Computed values

ZrSnS4 (P-3m1), 1 + 1 superlattice by r²SCAN+D3(BJ) -> mean phonon thermal conductivity κph at a temperature of 300 K 11.38 W/m·K, lattice contribution to the thermal conductivity normal to the c axis at 300 K 15.95 W/m·K, isotopically pure lattice thermal conductivity κ_pure at 300 K, averaged over x, y and z 11.63 W/m·K
GaAlAsSb (Pmm2, No. 25), biaxially strained by -1.5% in the (001) plane by PET-OMAD-S (machine-learned potential) -> mean phonon thermal conductivity κph at a temperature of 300 K 29.03 W/m·K, isotopically pure lattice thermal conductivity κ_pure at 300 K, averaged over x, y and z 29.48 W/m·K
aluminum sulfide (Imm2, No. 44) by PET-MAD-S 1.6 (machine-learned potential) -> mean phonon thermal conductivity κph at a temperature of 300 K 18.70 W/m·K, isotopically pure lattice thermal conductivity κ_pure at 300 K, averaged over x, y and z 18.99 W/m·K
zinc-blende strontium oxide by r²SCAN -> mean phonon thermal conductivity κph at a temperature of 300 K 23.98 W/m·K, isotopically pure lattice thermal conductivity κ_pure at 300 K, averaged over x, y and z 24.15 W/m·K; vs expt.: SrO (Fm-3m): thermal conductivity = 10 W/(m K) (300 K)
Al3PAs2 (I-4m2, No. 119), under 3 GPa by PET-OMat-S (machine-learned potential) -> mean phonon thermal conductivity κph at a temperature of 300 K 46.03 W/m·K, lattice contribution to the thermal conductivity normal to the c axis at 300 K 49.61 W/m·K, κL,c(300 K) 38.86 W/m·K, isotopically pure lattice thermal conductivity κ_pure at 300 K, averaged over x, y and z 46.03 W/m·K
MgZnSSe (Pmm2, No. 25), under 2 GPa by r²SCAN -> mean phonon thermal conductivity κph at a temperature of 300 K 16.08 W/m·K, isotopically pure lattice thermal conductivity κ_pure at 300 K, averaged over x, y and z 17.07 W/m·K
Mg2Ga3AlO8 (R3m, No. 160), biaxially strained by -1.5% in the (0001) plane by PET-OMAD-S (machine-learned potential) -> mean phonon thermal conductivity κph at a temperature of 300 K 18.18 W/m·K, lattice contribution to the thermal conductivity normal to the c axis at 300 K 17.15 W/m·K, κL,c(300 K) 20.25 W/m·K, isotopically pure lattice thermal conductivity κ_pure at 300 K, averaged over x, y and z 18.43 W/m·K
ordered Sn0.4Ge0.6 (R-3m, No. 166) by PET-MAD-S 1.6 (machine-learned potential) -> mean phonon thermal conductivity κph at a temperature of 300 K 10.52 W/m·K, lattice contribution to the thermal conductivity normal to the c axis at 300 K 12.46 W/m·K, κL,c(300 K) 6.626 W/m·K, isotopically pure lattice thermal conductivity κ_pure at 300 K, averaged over x, y and z 11.20 W/m·K
Mg5ZnO6 (P-3m1), +2.25% biaxial strain in the (0001) plane by PET-OMat-S (machine-learned potential) -> mean phonon thermal conductivity κph at a temperature of 300 K 8.012 W/m·K, lattice contribution to the thermal conductivity normal to the c axis at 300 K 9.237 W/m·K, κL,c(300 K) 5.563 W/m·K, isotopically pure lattice thermal conductivity κ_pure at 300 K, averaged over x, y and z 8.220 W/m·K
BeZnSeTe (P3m1, No. 156), under 1 GPa by r²SCAN -> mean phonon thermal conductivity κph at a temperature of 300 K 21.57 W/m·K, lattice contribution to the thermal conductivity normal to the c axis at 300 K 23.39 W/m·K, κL,c(300 K) 17.92 W/m·K, isotopically pure lattice thermal conductivity κ_pure at 300 K, averaged over x, y and z 23.74 W/m·K
GaAlB2N4 (Amm2, No. 38), biaxially strained by +1.6% in the (001) plane by PET-OMAD-S (machine-learned potential) -> mean phonon thermal conductivity κph at a temperature of 300 K 48.53 W/m·K, isotopically pure lattice thermal conductivity κ_pure at 300 K, averaged over x, y and z 50.58 W/m·K
In2BiSb (P-4m2, No. 115) by PET-OMat-S (machine-learned potential) -> mean phonon thermal conductivity κph at a temperature of 300 K 3.888 W/m·K, lattice contribution to the thermal conductivity normal to the c axis at 300 K 3.971 W/m·K, κL,c(300 K) 3.719 W/m·K, isotopically pure lattice thermal conductivity κ_pure at 300 K, averaged over x, y and z 3.891 W/m·K
ordered Mg0.75Zn0.25O (R-3m, No. 166), -1.6% strain applied along the [1-100] axis by r²SCAN -> mean phonon thermal conductivity κph at a temperature of 300 K 13.58 W/m·K, lattice contribution to the thermal conductivity normal to the c axis at 300 K 16.99 W/m·K, κL,c(300 K) 6.770 W/m·K, isotopically pure lattice thermal conductivity κ_pure at 300 K, averaged over x, y and z 14.29 W/m·K
MgHg2Te3 (P3m1, No. 156) by PET-OMAD-S (machine-learned potential) -> mean phonon thermal conductivity κph at a temperature of 300 K 0.756 W/m·K, lattice contribution to the thermal conductivity normal to the c axis at 300 K 0.890 W/m·K, κL,c(300 K) 0.486 W/m·K, isotopically pure lattice thermal conductivity κ_pure at 300 K, averaged over x, y and z 0.758 W/m·K
boron nitride (F-43m, No. 216), biaxially strained by +1% in the (111) plane by PET-OMAD-S (machine-learned potential) -> mean phonon thermal conductivity κph at a temperature of 300 K 745.4 W/m·K, lattice contribution to the thermal conductivity normal to the c axis at 300 K 741.3 W/m·K, κL,c(300 K) 753.5 W/m·K, isotopically pure lattice thermal conductivity κ_pure at 300 K, averaged over x, y and z 1427 W/m·K; vs expt.: unstrained BN (F-43m): thermal conductivity = 760 W/(m K) (300 K); unstrained BN (cubic, F-43m): thermal conductivity = 6 W/(cm K) (polycrystal); unstrained BN (zincblende, F-43m): thermal conductivity = 7.6 W/(cm K) (298 K)
KNaCaSn (F-43m) by r²SCAN -> mean phonon thermal conductivity κph at a temperature of 300 K 1.445 W/m·K, isotopically pure lattice thermal conductivity κ_pure at 300 K, averaged over x, y and z 1.453 W/m·K